DFT results

orthorhombic Ba$_{2}$SiO$_{4}$
functional: BEEF-vdW
volume: 16.6 Å3/atom
measured: volume 15.84 Å³/atom (diffraction)

LiGaS$_{2}$ (lithium gallium sulfide) (No. 33)
functional: DFT (r2SCAN)
calculated smallest direct gap: 3.62 eV
measured: band gap 4.15 eV (orthorhombic Pna21, single crystal, optical absorption)

SrBi$_{2}$O$_{6}$ (strontium bismuth oxide) (No. 162), using the r²SCAN-relaxed structure
functional: G0W0 and the Bethe-Salpeter equation, for the lowest exciton, which may be dark or indirect
remark: estimated for the indirect exciton, with the direct one at 2.94 eV
calculated optical gap: 2.71 eV
measured: band gap 1.93 eV (PbSb2O6 type)

rock salt YbAs
functional: DFT (r2SCAN)
E$_{form}$: -1.40 eV/atom
measured: formation enthalpy -61.8 kcal/mol, or -1.34 eV/atom (NaCl structure)

Li$_{2}$ZnSnSe$_{4}$ (lithium zinc tin selenide) (No. 7)
functional: HSEsol
a-axis lattice constant: 6.667 Å
unit cell dimension b: 7.005 Å
unit-cell parameter c: 10.642 Å
beta: 128.73 deg
measured: a = 6.685, b = 7.03 Å (single crystal, 296 K, single-crystal X-ray diffraction, on the paper's own axes)

CsCdAuS2 (Cmme), on the r2SCAN+rVV10 structure
functional: hybrid DFT (HSE06)
calculated band-gap energy: 3.08 eV
measured: CsCdAuS2 (orthorhombic): band gap 3.06 eV

KAsSe$_{2}$ (No. 9)
functional: LAK
volume: 32.2 Å3/atom
measured: KAsSe2 (P1): volume 30.79 Å³/atom (diffraction)

Ni$_{3}$TeO$_{6}$ (No. 146)
functional: revPBE
a-axis lattice constant: 5.183 Å
unit-cell parameter c: 14.090 Å
measured: a = 5.103, c = 13.755 Å (diffraction)